Calculated properties

Task: estimate the hybrid DFT (HSE06) result for a neutral K-site vacancy (6-fold site) in K$_{2}$SnSe$_{3}$ (space group P$\bar{1}$, triclinic) (pure-element reservoirs, 36-atom supercell).
Answer: energy of formation 3.6 eV

Task: estimate the DFT-LDA result for Ga$_{2}$Te$_{5}$ (space group C2/m, monoclinic) (remark: doubtful: the gap is so narrow that the bands may be inverted).
Answer: electron band mass 0.35 m₀

Q: What does PET-OMat-S (machine-learned potential) give for La$_{8}$P$_{4}$S$_{3}$ (space group C2/m, monoclinic)?
A: The bulk modulus B is 64 GPa.

Q: What does MS1 give for a neutral Cu interstitial in SnGe (space group P-6m2) (36-atom cell, Ge-rich) (remark: doubtful: it includes the strain energy of another functional's geometry)?
A: The energy of formation is 1.2 eV.

Q: What does HISS give for the (10-10) surface of CuS2 (space group R-3m) (8.4 Å film)?
A: The calculated E$_{g}$ is 0.0 eV.
Experimentally, bulk CuS2 (pyrite, Pa-3) has a band gap of 0 eV (a metal, no gap).

Task: estimate the DFT (r2SCAN) result for a neutral native K interstitial in CsKO (space group C2/m, monoclinic) (36 atoms per supercell).
Answer: maximum spin magnetic moment on a single atom 0.025 Bohr magnetons

Q: What does HISS give for V$_{6}$AlFeN$_{2}$ (space group Amm2, orthorhombic)?
A: The calculated E$_{g}$ is 0.0 eV.

Task: estimate the DFT (PBEsol) result for TiCo$_{8}$ (space group C2/m, monoclinic).
Answer: average DOS within approximately ±0.4 eV of the Fermi level 1.155 states/eV per atom, spin polarization near the Fermi level -52.75 % and maximum spin magnetic moment on a single atom 1.384 Bohr magnetons

Task: estimate the DFT (PBEsol) result for a (100) slab of Hf$_{3}$Al$_{2}$ (about 11 Å thick, with gallium in place of the outermost aluminum).
Answer: mean nearest-neighbour (NN) spacing 2.741 Å, out-of-plane distance between the outermost atoms 10.18 Å and distance from a substituted site to the nearest host atom in the film 2.618 Å

Task: estimate the MS0 result for a Zn dopant on an In site in HfPdAgIn (space group F$\bar{4}$3m, cubic) (1 of 8 replaced) (remark: doubtful: it includes the strain energy of another functional's geometry).
Answer: substitution energy 0.3 eV

Task: estimate the DFT-LDA result for FeCo$_{2}$NiSe$_{6}$ (space group R3, rhombohedral).
Answer: average DOS within approximately ±0.4 eV of the Fermi level 0.760 states/eV per atom

Task: estimate the HSEsol result for sillimanite (Al$_{2}$SiO$_{5}$).
Answer: calculated width of the largest electronic gap close to E$_{F}$ 7.090 eV and calculated HOMO-LUMO gap 7.090 eV
As measured, Al2SiO5 (Pnma) has a band gap of 9.1 eV (single crystal, XPS valence edge plus core-level electron energy loss onset).